Computed values

- Y2Co2SiC [Immm]: r2SCAN largest atomic moment 0.82 μB, magnetisation 0.00 T, size of the spin polarisation at Fermi level 0.00 %, lead of parallel spins over the best other order -34 meV per magnetic atom
- Ba2Ir5B4 [Fmmm, #69], (010)-oriented surface: r2SCAN work function 2.3 eV
- ZrTaTe4 [P-3m1]: PBEsol+DMFT at 600 K with a fixed double counting, paramagnetic paramagnet's gap by DMFT 0.0 eV, mass enhancement by DMFT 1.10, electronic heat capacity coefficient γ by DMFT, per formula unit 10.0 mJ/(mol K²), largest instantaneous local moment along one axis by DMFT 1.73 μB, paramagnet's largest lasting local moment along one axis by DMFT 0.20 μB
- UCu2P2 [P-3m1, #164]: r2SCAN largest atomic moment 1.98 μB, magnetisation 0.00 T, size of the spin polarisation at Fermi level 0.00 %, lead of parallel spins over the best other order -13.3 meV per magnetic atom; vs lab value: ordered moment = 2 μB (for U)